crystal, space group, system, experiment, functional, remark, result
BaGaAl, P3m1, "neutral Ba interstitial, 54-atom cell, from the pure elements", -, r²SCAN, -, formation enthalpy 2.00 eV
(100) ordered In0.6Al0.4As0.2Sb0.8 surface, C2, 9.9 Å slab, -, r²SCAN, -, surface energy per unit area 0.72 J m-2
Ca2Ni2Zn, Immm, -, -, GGA-PBEsol, -, N(E) within ~0.4 eV of E_F 0.541 states/eV per atom
Au2Cu4Sn3Bi3, P3m1, "neutral point defect V_Cu (site 1 of 4), 36-atom supercell, elemental reference states", -, r²SCAN, -, formation enthalpy 0.16 eV
Ba2CaWO6, C2/m, "(010) surface, 5.9 Å film", -, PET-OMat-S (machine-learned potential), -, surface energy per unit area 0.91 J m-2
MnNi6Ga, P4/mmm, "point defect Cu_Ni (next to 4 Mn and 8 Ni), 1 of 24 replaced", -, r²SCAN, -, N(E) within ~0.4 eV of E_F 0.626 states/eV per atom; spin polarisation near the Fermi level -33.52 %; net spin magnetic moment per cell 25.48 Bohr magnetons; maximum local spin moment 3.634 Bohr magnetons
ZrNb2C2, -, "thin (100)-oriented layer, ≈10-Å-thick layer with the outermost C substituted by Ge, indices in the ordered crystal's lattice basis", -, HISS, -, N(E) within ~0.2 eV of E_F 0.321 states/eV per atom
(100) Hf3RhCo2 surface, Cmmm, 6.7 Å slab, -, optPBE-vdW, -, N(E) within ~0.2 eV of E_F 0.676 states/eV per atom
Ti4AuZn, P4/mmm, -, -, PET-OMat-S (machine-learned potential), without LO-TO splitting, top zone-centre optical mode 293 1/cm
GaS, R-3m, "Rh substituting for Ga, 1 in 14", -, r2SCAN+rVV10, -, net spin magnetic moment per cell 2 Bohr magnetons; maximum local spin moment 1.078 Bohr magnetons
ordered ScGa0.5Al0.5As2, Amm2, -, -, SevenNet-l3i5 (machine-learned potential), -, volume per atom 26.6 Å³ per atom
(0001) Y4Ir2Pd surface, R-3m, 15.6 Å slab, -, GGA-PBEsol, -, work function φ 2.57 eV
BaCu, R-3m, "point defect La_Ba, 1 of 14 replaced", -, r²SCAN, -, N(E) within ~0.4 eV of E_F 0.792 states/eV per atom
CdZnSSe, Pm, "neutral Se vacancy (site 2 of 4), 32-atom cell", "Cd0.5Zn0.5S0.5Se0.5 (wurtzite, P63mc): band gap 2.45 eV (film, 300 K, optical transmission)", HSE, -, computed largest spacing between adjacent energy levels near the Fermi level 2.068 eV; computed energy of the lowest unoccupied state relative to the highest occupied state 2.068 eV
LaYSc2Cu4O8, C2/m, -, -, GGA-PBEsol, doubtful: it relaxed to a cell whose proportions differ from the given one's by over 8%, enthalpy of formation -2.31 eV per atom
BaSr2Zn4, Immm, -, -, PET-OMat-S (machine-learned potential), without LO-TO splitting, top zone-centre optical mode 138 1/cm
Y2AsSb, -, "(11-20) film, about 8 Å thick (on the ordered crystal's own axes), with La for the outermost Y", -, HSE, -, N(E) within ~0.2 eV of E_F 0.101 states/eV per atom
PtZn3, Pm-3m, "neutral O interstitial, 32-atom cell", -, HSE, doubtful, N(E) within ~0.4 eV of E_F 0.204 states/eV per atom
SrPtPoO6, P312, "neutral point defect Po_i, 27-atom supercell, elemental reference states", -, SCAN, doubtful: it includes the strain energy of another functional's geometry, formation enthalpy 2.32 eV
CuTi2Te4, I4_1/amd, "point defect Cr_Cu, 1 of 4 replaced", -, r²SCAN, -, unit-cell edge length a 8.087 angstrom; unit-cell edge length c 11.44 angstrom; mean distance between the dopant and its 4 nearest neighbours 2.639 angstrom; atomic volume change ΔΩ/Ω_0 1.972 %
Pd7Ni5, -, "thin (100)-oriented layer, about 11 Å thick, with copper in place of the outermost nickel", -, r²SCAN, -, work function φ 4.80 eV
Ta2NbW3, Cmmm, "(010) surface, 20.4 Å film", -, r2SCAN+D3(BJ), -, computed band gap E_g 0.00 eV
Rh3PtGa2, P2/m, "neutral Ga-on-Pt antisite, 24-atom cell", -, GGA-PBEsol, -, N(E) within ~0.4 eV of E_F 0.642 states/eV per atom
KCaAs, P4/nmm, "(100) surface, 12.7 Å film", -, HSE03, -, computed band gap E_g 1.34 eV
Ba3Sr3S2Te2Se2, P2/m, -, -, PBEsol+D3(BJ), -, volume per atom 32.6 Å³ per atom
L12 TiAl3, Pm-3m, "point defect Pb_Al, 1 of 24 replaced", -, r2SCAN+SOC, doubtful, substitution energy 2.18 eV
Ba2SrIn2As2P2, Cm, -, -, r²SCAN, -, directional harmonic mean hole mass ⟨1/m_h*⟩⁻¹ 0.686 m_e; mixing energy relative to Ba2SrIn2As4 and Ba2SrIn2P4 in the C2/m structure 3.548 meV/atom
Ba2LaRhO6, Fm-3m, -, -, MACE-MPA-0 (machine-learned potential), -, bulk modulus 114 GPa
Sr2H2BrI, P4mm, "point defect Te_I, 1 of 8 replaced", -, HSE, -, computed largest spacing between adjacent energy levels near the Fermi level 2.848 eV; computed energy of the lowest unoccupied state relative to the highest occupied state 1.349 eV; net spin magnetic moment per cell 1 Bohr magnetons; maximum local spin moment 0.631 Bohr magnetons
SrBi2O4, C2/m, -, -, HSE06+D3(BJ), -, computed largest spacing between adjacent energy levels near the Fermi level 3.716 eV; computed energy of the lowest unoccupied state relative to the highest occupied state 3.716 eV
CeCo2B2C, I4/mmm, -, -, r²SCAN, -, volume per atom 10.8 Å³ per atom
(0001) Ta4Mo surface, R-3m, 14.1 Å slab, -, GGA-PBEsol, -, computed band gap E_g 0.00 eV